Simulation summary

At the WC level, Sr2CrCoO6 in P4/mmm shows a total magnetic moment per atom of 0.32 μB per atom.
According to PBE+U, Cs2Cr2Sb2O7 in No. 12 has a total magnetic moment per atom of 0.00 μB per atom.
At the WC+U level, NaFeO2 in No. 12 ((100) in-plane biaxial strain of +1%, no out-of-plane cell relaxation) shows a total magnetic moment per atom of 0.00 μB per atom. As measured, unstrained NaFeO2 (R-3m) has a saturation moment per atom of 1.25 μB (in a saturating field, pulsed-field magnetization to 25 T).
At the GGA-PBE level, CdMnTi2O6 in No. 146 shows a total magnetic moment per atom of 0.50 μB per atom.
According to GGA-PBE, Fe2Ge in P63/mmc has a total magnetic moment per atom of 1.20 μB per atom.
According to r²SCAN, a two-dimensional (2D) nanosheet of CrTe2 (uniaxially strained by -1.6% along a shortest lattice vector) has a total magnetic moment per atom of 0.84 μB per atom.
At the revPBE level, RuNi6Al in No. 123 shows a total magnetic moment per atom of 0.48 μB per atom.
At the LDA level, MnFe4B2P in No. 140 shows a total magnetic moment per atom of 0.76 μB per atom. When MnFe4B2P (alloy, tetragonal Cr5B3 type, I4/mcm) is measured, the saturation moment per atom is 0.9387 μB (5 K, SQUID magnetometry).
According to PBE+D3(BJ), FeZnAsCl in Cm (on the lattice of MnZnAsCl) has a total magnetic moment per atom of 0.00 μB per atom.
According to GGA-PBE, SrCoOS in Pmmm (at 2 GPa) has a total magnetic moment per atom of 0.54 μB per atom.
According to GGA-PBE, Cr3Ni9Ga4 in Pm-3m has a total magnetic moment per atom of 0.71 μB per atom.
At the WC level, L10 FePt in P4/mmm (+1.6% biaxial strain in the (001) plane) shows a total magnetic moment per atom of 1.64 μB per atom. Measurements on unstrained FePt (P4/mmm) find a net moment of 1.7 μB/atom.
According to GGA-PBE, PtCo3SiS2 in No. 166 (under 20 GPa pressure) has a total magnetic moment per atom of 0.26 μB per atom.
According to GGA-PBE, SrRuO3 in No. 221 (with the lattice vectors of SrHfO3) has a total magnetic moment per atom of 0.46 μB per atom. Measurements on unstrained SrRuO3 (Pnma) find a saturation moment per atom of 0.32 μB.
At the GGA-PBEsol level, Heusler Ni2MnSn in Fm-3m (+0.8% biaxial strain in the (111) plane) shows a total magnetic moment per atom of 0.99 μB per atom. Experimentally, unstrained Ni2MnSn (Fm-3m) has a saturation moment per atom of 1.002 μB (low-temperature magnetization).
At the GGA-PBE level, CoPd in No. 156 shows a total magnetic moment per atom of 1.06 μB per atom. In the lab, CoPd (phase not stated) shows a saturation moment per atom of 1.16 μB.
At the GGA-PBE level, Ni2Ti2N3F3 in No. 146 ((0001) plane strained biaxially by +1%) shows a total magnetic moment per atom of 0.40 μB per atom.
At the GGA-PBEsol level, Fe2PtNi in No. 12 shows a total magnetic moment per atom of 1.63 μB per atom.
At the GGA-PBEsol level, CaFe2ZrO6 in R32 shows a total magnetic moment per atom of 0.57 μB per atom.
At the optB86b-vdW level, Y2MnCoO6 in P-6m2 (+2% biaxial strain in the (11-20) plane) (remark: not the ground state) shows a total magnetic moment per atom of 0.56 μB per atom.
According to TASK, K2NiO2 in I4/mmm (-1.2% biaxial strain in the (001) plane) has a total magnetic moment per atom of 0.40 μB per atom.
According to PBE+U, Rb2Ni3HfF12 in No. 166 has a total magnetic moment per atom of 0.11 μB per atom.
According to WC, Fe4Ni in No. 69 ((001) plane strained biaxially by +1%) has a total magnetic moment per atom of 2.01 μB per atom. In the lab, unstrained Fe0.8Ni0.2 (alloy) shows a saturation moment per atom of 2.22 μB.
At the r²SCAN level, D03 Fe3Si (under 5 GPa pressure) shows a total magnetic moment per atom of 1.62 μB per atom. Experimentally, Fe3Si (D0_3, Fm-3m) at ambient pressure has a saturation moment per atom of 1.15 μB (polycrystal, 300 K, MPMS magnetometry).